First-principles data

## L12 Ni3Fe (Pm-3m)
PBEsol+SOC results
density of states within about 0.2 eV of the Fermi level: 0.766 states/eV per atom
largest spin moment on one atom: 2.857 μB
largest orbital moment on one atom, in size: 0.056 μB
experiment: ordered moment = 2.75 μB (for Fe, neutron diffraction)

## Ti2Ta5 (#166)
PBEsol results
density of states within about 0.2 eV of the Fermi level: 1.651 states/eV per atom

## GdH3 (gadolinium(III) hydride) (#194), under biaxial strain of +2% in the (0001) plane, other dimensions fixed
HSE06 results
density of states within about 0.2 eV of the Fermi level: 0.013 states/eV per atom
largest spin moment on one atom: 6.864 μB

## MnFe3Co3Pt (#99), -1% (001) biaxial strain
PBEsol results
remark: not the ground state
density of states within about 0.2 eV of the Fermi level: 1.140 states/eV per atom
spin polarisation near the Fermi level: 1.54 %
largest spin moment on one atom: 2.917 μB
magnetocrystalline anisotropy (positive for an easy axis): 0.589 meV/atom
magnetocrystalline anisotropy per volume (positive for an easy axis): 8.203 MJ/m³
orbital moment of the most magnetic element: 0.095 μB

## Y5OSe4 (#87)
LDA results
density of states within about 0.2 eV of the Fermi level: 0.549 states/eV per atom

## L12 CoPt3, uniaxially strained by +1% along [001]
LDA+SOC results
density of states within about 0.2 eV of the Fermi level: 1.423 states/eV per atom
largest spin moment on one atom: 1.730 μB
largest orbital moment on one atom, in size: 0.056 μB
experiment: unstrained CoPt3 (Cu3Au type, Pm-3m): ordered moment = 1.64 μB (for Co, atomically ordered)

## NbRu2Co (#25)
SOGGA results
density of states within about 0.2 eV of the Fermi level: 1.080 states/eV per atom

## V4FeS4 (#87)
PBEsol results
density of states within about 0.2 eV of the Fermi level: 0.626 states/eV per atom
spin polarisation near the Fermi level: -2.61 %
largest spin moment on one atom: 1.819 μB

## hexagonal tricobalt nitride
SCAN results
density of states within about 0.2 eV of the Fermi level: 0.856 states/eV per atom
spin polarisation near the Fermi level: -61.65 %
largest spin moment on one atom: 1.282 μB

## Mg2NiCu3 (#166)
LDA (VWN) results
density of states within about 0.2 eV of the Fermi level: 0.351 states/eV per atom

## cubic perovskite SrTaO3, +1.5% (110) biaxial strain
AM05 results
density of states within about 0.2 eV of the Fermi level: 0.230 states/eV per atom
energy relative to the unstrained cell: 4.881 meV/atom
mean in-plane stress, positive in tension: 4.192 GPa

## Mn3B4 (#71), at p = 8 GPa
PBEsol results
density of states within about 0.2 eV of the Fermi level: 0.623 states/eV per atom
spin polarisation near the Fermi level: 17.52 %
largest spin moment on one atom: 1.528 μB
experiment: Mn3B4 (orthorhombic, Immm) at ambient pressure: ordered moment = 0.44 μB (for Mn, 4.2 K, Mn II site)

## ZrCoNi (#63)
optB88-vdW results
density of states within about 0.2 eV of the Fermi level: 0.877 states/eV per atom

## TiVAl (#107)
PBEsol results
density of states within about 0.2 eV of the Fermi level: 1.220 states/eV per atom
mean Fermi velocity: 2.051 10⁵ m/s
spin polarisation near the Fermi level: 13.13 %
largest spin moment on one atom: 0.423 μB

## Mg2ScAs2 (P-3m1)
rVV10 results
density of states within about 0.2 eV of the Fermi level: 0.499 states/eV per atom

## UAgSn (P63/mmc)
LDA results
density of states within about 0.2 eV of the Fermi level: 1.617 states/eV per atom
spin polarisation near the Fermi level: 50.44 %
largest spin moment on one atom: 2.320 μB

## TiO (titanium(II) oxide) (#189), +1.5% (0001) biaxial strain
AM05 results
remark: doubtful: the average over energy may be far from the value at the Fermi level itself, and can even change the other way
density of states within about 0.2 eV of the Fermi level: 0.161 states/eV per atom

## Ti6CSe2 (C2/m), -3.6% biaxial strain in the (001) plane
PBEsol results
density of states within about 0.2 eV of the Fermi level: 0.631 states/eV per atom
energy relative to the unstrained cell: 31.13 meV/atom
mean in-plane stress, positive in tension: -10.10 GPa

## Mo2CrPtN (#123)
PBEsol results
density of states within about 0.2 eV of the Fermi level: 0.957 states/eV per atom
spin polarisation near the Fermi level: -2.54 %
largest spin moment on one atom: 0.723 μB
magnetocrystalline anisotropy (positive for an easy axis): -0.042 meV/atom
magnetocrystalline anisotropy per volume (positive for an easy axis): -0.535 MJ/m³
orbital moment of the most magnetic element: 0.012 μB

## Cd2HgSeTe2 (#44)
r²SCAN+SOC results
density of states within about 0.2 eV of the Fermi level: 0.405 states/eV per atom

## In5SbAs4 (I4/mmm)
PBEsol results
density of states within about 0.2 eV of the Fermi level: 0.551 states/eV per atom

## GaB4P5 (#160)
r2SCAN results
density of states within about 0.2 eV of the Fermi level: 0.066 states/eV per atom

## orthorhombic SrCuO2
rMS-RPBEl results
density of states within about 0.2 eV of the Fermi level: 0.168 states/eV per atom

## NiGe2 (nickel digermanide) (#12)
PBEsol results
density of states within about 0.2 eV of the Fermi level: 0.337 states/eV per atom